Simulation summary

Formula & Space group & System & Theory & Remark & Result & experiment \\
\hline
trigonal Mn$_2$RuC$_6$N$_6$ & P$\bar{3}$1m & - & PBEsol+SOC & not the ground state & magnetic moment per atom 0.7 μB per atom & - \\
Hf2N2S & I4/mmm & - & DFT-HSE06 & - & calculated direct band gap 2.539 eV; reciprocal of the direction-averaged inverse hole effective mass 0.711 m0; G$_{Hill}$ 33.88 GPa; Young's modulus E in the Hill approximation 93.88 GPa; C$_{11}$ 180.3 GPa; C$_{12}$ 108.8 GPa & - \\
monoclinic GaAlB$_2$N$_4$ & Pm & -3% isotropic strain within the (010) plane & LAK & - & volume per atom 8 Å^3/atom & - \\
tetragonal CuAuI$_2$ & P$\bar{4}$m2 & - & DFT-HSE06 & doubtful: it includes the strain energy of another functional's geometry & alloy formation enthalpy from the F$\bar{4}$3m parent compounds CuI and AuI 5.574 meV atom⁻¹ & - \\
triclinic Na$_2$LiInBr$_2$Cl$_4$ & P1 & - & r2SCAN+D3(BJ)-ATM & - & highest phonon frequency at q = 0 for the cell used in the calculation 275.4 cm^-1; alloy formation enthalpy from the R3 parent compounds Na$_2$LiInBr$_6$ and Na$_2$LiInCl$_6$ -0.287 meV atom⁻¹ & - \\
orthorhombic Li$_2$H$_4$O$_2$BrI & Pmm2 & ε_[001] = +0.5%, uniaxial & GW (G0W0@r2SCAN) & - & calculated direct band gap 6.490 eV & - \\
Ti6AgTe2 & P-62m & - & SG4 & - & volume per atom 18 Å^3/atom & - \\
trigonal GaAl$_2$N$_3$ & P$\bar{3}$m1 & ε_[11$\bar{2}$0] = -1%, uniaxial & DFT-HSE06 & - & calculated band gap 4.3 eV & GaAl2N3 (alloy, P63mc): band gap = 4.87 eV (film, optical transmittance and reflectance) \\